Simulation summary

Crystal; Symmetry; System; Theory; Remark; Result; experiment
HfSn2Te8Zr; -; two-dimensional (2D) nanosheet, under an in-plane biaxial strain of +1.5%; rSCAN; -; WF 5.39 eV; -
GeHfP8Si4; I-4, #82; -; MACE-MPA-0 (machine-learned potential); without LO-TO splitting; top zone-centre optical mode 438 cm^-1; -
Au2InSb3; Imm2, #44; -; DFT (r2SCAN); -; N(E) within ~0.2 eV of E_F 0.418 states/eV per atom; -
AlO4ScZn; R3m, #160; +2% isotropic strain within the (0001) plane; PET-OMAD-S (machine-learned potential); without LO-TO splitting; top zone-centre optical mode 695 cm^-1; -
fcc Cu; -; -; BLYP; -; "N(E) within ~0.2 eV of E_F 0.294 states/eV per atom; average Fermi velocity 11.46 10⁵ m/s; free-carrier plasma energy averaged over all directions 9.076 eV; ρ_0λ averaged over transport directions 6.910 10⁻¹⁶ Ω m²"; plasma energy 8.9 eV
CaPd; Pm-3m, #221; with the lattice vectors of CaHg; DFT (PBEsol); doubtful; average Fermi velocity 6.647 10⁵ m/s; -
HfO8SnTi2; P2, #3; -; hybrid DFT (HSE06); -; theoretical smallest direct gap 4.837 eV; -
rock-salt ScN; Fm-3m; -; DFT (PBEsol); without LO-TO splitting; top zone-centre optical mode 304 cm^-1; ScN (Fm-3m): highest zone-centre phonon 340.7 cm⁻¹ (film, spectroscopic ellipsometry)
HfN4Si2; Cc, #9; -; HSE06@PBE; -; theoretical smallest direct gap 3.320 eV; -
β-H2NiO2; -; +1.5% isotropic strain within the (0001) plane; vdW-DF-C09; -; cell volume per atom 7.3 Å³/atom; unstrained H2NiO2 (P-3m1): volume 7.80 Å³/atom (293 K, diffraction)
SSe2Te2Zn5; Imm2, #44; -; CHGNet 0.3.0 (machine-learned potential); -; cell volume per atom 25.3 Å³/atom; -
Al2As3In; P3m1, #156; -; DFT (PBEsol); -; "ρ 4.429 g/cm³; average nearest-neighbour interatomic distance 2.482 angstrom; unit-cell parameter a 4.111 angstrom; c-axis length 10.08 angstrom; mean In-site bond distance (CN = 4) 2.590 angstrom"; -
NiBr2; R-3m; -; DFT (LDA); -; "largest local magnetic moment (spin contribution) 0.000 Bohr magnetons; shear modulus (VRH average) 15.99 GPa; VRH-averaged elastic modulus E 41.45 GPa; elastic stiffness coefficient c11 94.89 GPa; elastic stiffness coefficient c12 30.01 GPa; elastic stiffness coefficient c13 14.72 GPa"; ordered moment 2 μB (for Ni)
AlLuO8Ta2; P2, #3; -; mBJ; -; electron effective mass 2.22 mₑ; -
TaN; F-43m; on the lattice of HfN; DFT (PBEsol); -; "N(E) within ~0.2 eV of E_F 0.699 states/eV per atom; average Fermi velocity 3.679 10⁵ m/s"; -
CdMnTe2; Cm, #8; -1.5% strain applied along the [010] axis; PW91; -; largest local magnetic moment (spin contribution) 4.082 Bohr magnetons; -